First-principles data

## In2AlNSb2 in Cm
SevenNet-0 (machine-learned potential) results
remark: doubtful: it relaxed to a cell whose proportions differ from the given one's by over 8%
ΔE_f: 0.0 eV atom⁻¹

## Mo3WS8 in Pmm2, -1.6% biaxial strain in the (010) plane
PBE+D3(BJ) results
a-axis lattice constant: 3.099 angstrom
lattice constant b: 12.15 angstrom
lattice parameter c: 5.369 angstrom
ρ: 5.981 g/cm3
mean nearest-neighbour distance: 2.390 angstrom
shortest Mo–neighbor distance in the first coordination shell: 2.388 angstrom

## BaMnSO2 in P4/mmm
PBE results
magnetic moment: 0.0 μB/atom

## MnSnO3 (manganese metastannate) in R3c, ε_biax = -4.5% in the (0001) plane, all other strains zero
PET-OMat-S (machine-learned potential) results
total energy per atom referenced to zero strain: 67.73 meV/atom
mean in-plane stress σ_∥ (positive = tensile): -21.71 GPa

## alpha-quartz SiO2 in P3221
SCAN results
calculated band gap: 6.6 eV
observed: band gap = 9.0 eV (quartz, approximate)

## bcc potassium
rev-vdW-DF2 results
electronic density of states near the Fermi level (within about 0.2 eV): 0.730 states/eV per atom
avg. Fermi velocity v_F: 8.485 10⁵ m/s
Voigt–Reuss–Hill shear modulus: 1.23 GPa
isotropic Young's modulus in the Voigt–Reuss–Hill (VRH) scheme: 3.36 GPa
elastic stiffness coefficient c11: 4.66 GPa
elastic stiffness coefficient c12: 4.00 GPa
observed: shear modulus = 1.3 GPa (bcc), Young's modulus = 3.6 GPa (bcc), C11 = 3.69 GPa (bcc, single crystal), C12 = 3.18 GPa (bcc, single crystal)

## Zn4TeSSe2 in P3m1, biaxially strained by +1% in the (0001) plane
r2SCAN results
hole conductivity effective mass (directional harmonic mean): 0.325 mₑ
total energy per atom referenced to zero strain: 1.798 meV/atom
mean in-plane stress σ_∥ (positive = tensile): 1.262 GPa

## MgSnO3 (magnesium metastannate) in R3m
PW91 results
remark: doubtful: it includes the strain energy of another functional's geometry
ΔE_f: -1.7 eV atom⁻¹

## yttrium scandium indium nitride YScInN3 in P3m1
AM05 results
electron band mass: 0.47 mₑ

## In2Ga2PAs2Sb in Pmm2, +0.8% strain applied along the [001] axis
HSE06 results
calculated band gap: 0.6 eV

## CoNiCuSn in P21/m, +1.5% uniaxial strain along [001], other dimensions held
PBE results
mean nearest-neighbour distance: 2.576 angstrom
shortest Ni–neighbor distance in the first coordination shell: 2.549 angstrom
maximum distance from Ni to its first-shell neighbors: 2.954 angstrom

## intermetallic ScMn6Sn6 in P6/mmm
LDA results
electronic density of states near the Fermi level (within about 0.4 eV): 0.679 states/eV per atom
spin polarisation of the electronic states near the Fermi level: -6.11 %
max. atomic spin moment m_s: 2.180 Bohr magnetons
observed: ordered moment = 2.19 μB (for Mn, 2 K, neutron diffraction)

## In4As3N in P-43m
PBE results
electronic density of states near the Fermi level (within about 0.2 eV): 0.100 states/eV per atom

## InPbAsI2 in P-6m2, on the lattice of YPbAsI2
LDA results
calculated band gap: 0.0 eV

## Zn3GaN in Pm-3m
AM05 results
lowest zone-centre optic mode frequency (negative when imaginary): 45.75 cm⁻¹

## NiAl (nickel monoaluminide) in R-3m, +0.8% strain applied along the [1-100] axis
PBEsol results
lattice parameter c: 11.57 angstrom
ρ: 5.815 g/cm3
mean nearest-neighbour distance: 2.480 angstrom
shortest Al–neighbor distance in the first coordination shell: 2.480 angstrom
maximum distance from Al to its first-shell neighbors: 2.714 angstrom
strain averaged over the two transverse directions: -0.245 %
observed: unstrained NiAl (Pm-3m): density = 5.86 g/cm³

## Pb2SeTe in P21/m
rev-vdW-DF2 results
volume: 32 Å³ per atom

## BaTiO3 (BTO) in Amm2, biaxially strained by +2% in the (010) plane
PBEsol results
maximum distance from O to its first-shell neighbors: 2.030 angstrom
strain perpendicular to the (010) plane: -0.787 %

## barium calcium titanium oxide BaCaTi2O6 in P4mm
WC results
remark: doubtful
electron band mass: 0.67 mₑ

## strontium lead titanium oxide SrPbTi2O6 in Pmm2, under 4 GPa
PBE results
volume: 12 Å³ per atom

## WMoS2Se2 in P3m1
GFN1-xTB (tight binding) results
volume: 18 Å³ per atom

## Co2FeMg in P4/mmm
MACE-MPA-0 (machine-learned potential) results
Voigt–Reuss–Hill shear modulus: 69.50 GPa
isotropic Young's modulus in the Voigt–Reuss–Hill (VRH) scheme: 176.6 GPa
elastic stiffness coefficient c11: 200.7 GPa
elastic stiffness coefficient c12: 90.22 GPa
elastic stiffness coefficient c13: 102.8 GPa
elastic stiffness coefficient c33: 163.7 GPa

## potassium yttrium cobalt oxide KYCo2O6 in P4/mmm
AM05 results
electronic density of states near the Fermi level (within about 0.2 eV): 0.714 states/eV per atom
spin polarisation of the electronic states near the Fermi level: -49.53 %
max. atomic spin moment m_s: 1.417 Bohr magnetons

## HfZr2NbO8 in I-4, -2% uniaxial strain along [001]
LDA results
remark: doubtful
electronic density of states near the Fermi level (within about 0.4 eV): 0.328 states/eV per atom